compound; space group; case; functional; mean atomic volume [Å3/atom]; experiment
C6H5FN2; P-1; at 4.5 GPa; rVV10; 8.2; -
4H-SnS2; P63mc; -1% uniaxial strain along [11-20]; rev-vdW-DF2; 23.0; -
BaCu2P2; I4/mmm; -; r2SCAN; 19.2; -
CH7N7O4; Pc; +1.5% biaxial strain in the (001) plane; rVV10; 9.2; unstrained CH7N7O4 (Pc): volume = 9.59 Å³/atom (293 K, diffraction)
CsCl-type TiPd; -; at 7.5 GPa; SCAN; 14.9; TiPd (Pm-3m) at ambient pressure: volume = 16.08 Å³/atom (diffraction)
Ba2AlTaO6; Fm-3m; -; TM; 12.7; -
Ag2GeS3; Cmc21; -; HSE06; 22.6; volume = 22.06 Å³/atom (diffraction)
stannite Cu2CdSnSe4; -; -; BEEF-vdW; 26.1; volume = 24.26 Å³/atom (diffraction)
Ga3AlSe3S; P3m1; -; PBEsol+D3(BJ); 22.6; -
C4H6N4O3Se2; P-1; at 3 GPa; r2SCAN+rVV10; 9.7; -
ZrSnPt2Se8; P1; -; rev-vdW-DF2; 23.6; -
PtCu; C2; -3.6% biaxial strain in the (100) plane; r2SCAN; 13.1; -